GGA-PBEsol gives H2TaNbO6 [No. 146] a volumetric mass density of 6.932 g/cc, a mean nearest-neighbor separation of 1.550 Å, an a of 4.646 Å, a cell length c of 14.30 Å and a mean bond length between the H site and its 6 nearest neighbours of 2.156 Å.

GGA-PBEsol predicts that sodium lanthanum titanate (NaLaTi2O6) [No. 225] (under 1.5 GPa pressure) has an average volume per atom of 11.4 Å3/atom.

GGA-PBE gives Fe21In2P6 [No. 225] a formation energy from the elements of -0.22 eV per atom.

DFT-LDA gives AlBN2 [No. 115] ((001)-plane biaxial strain: -3.6%) a CBM effective mass of 0.50 m0.

GGA-PBE predicts that Zr2Co2In [No. 127] has a D(E) averaged from about 0.2 eV below to about 0.2 eV above EF of 0.918 states/eV per atom.

rev-vdW-DF2 predicts that MnPtBi [No. 131] has a D(E) averaged from about 0.2 eV below to about 0.2 eV above EF of 0.521 states/eV per atom, a spin polarization near the Fermi level of -22.16 % and a max. atomic spin moment ms of 4.022 μ_B.

PET-OMat-S (machine-learned potential) gives PdPtSi2 [No. 26] a bulk modulus K of 159 GPa.

GGA-PBEsol predicts that Ti2VTa2C5 [No. 166] (remark: doubtful: it includes the strain energy of another functional's geometry) has a formation energy from the elements of -0.80 eV per atom.

GGA-PBEsol predicts that cubic perovskite cesium trifluorozincate has a bulk modulus K of 76 GPa.

GGA-PBE gives L10 PdFe ((001)-layered antiferromagnetic order) a D(E) averaged from about 0.4 eV below to about 0.4 eV above EF of 0.999 states/eV per atom and a max. atomic spin moment ms of 2.951 μ_B. When PdFe (P4/mmm) is measured, the ordered moment is 3.01 μB (for Fe, extrapolated from room temperature to 0 K, by neutron diffraction).

MACE-MPA-0+D3(BJ) (machine-learned potential) gives lanthanum lutetium oxide (LaLuO3) [No. 12] (+1% uniaxial strain parallel to [100]) an E(ε) − E(0) of 0.508 meV atom⁻¹ and a uniaxial stress (tension positive) of 1.125 GPa.

GGA-PBEsol predicts that alpha-B [R-3m] has an average volume per atom of 7.2 Å3/atom. Experiment gives B (R-3m) a volume of 7.32 Å³/atom (diffraction).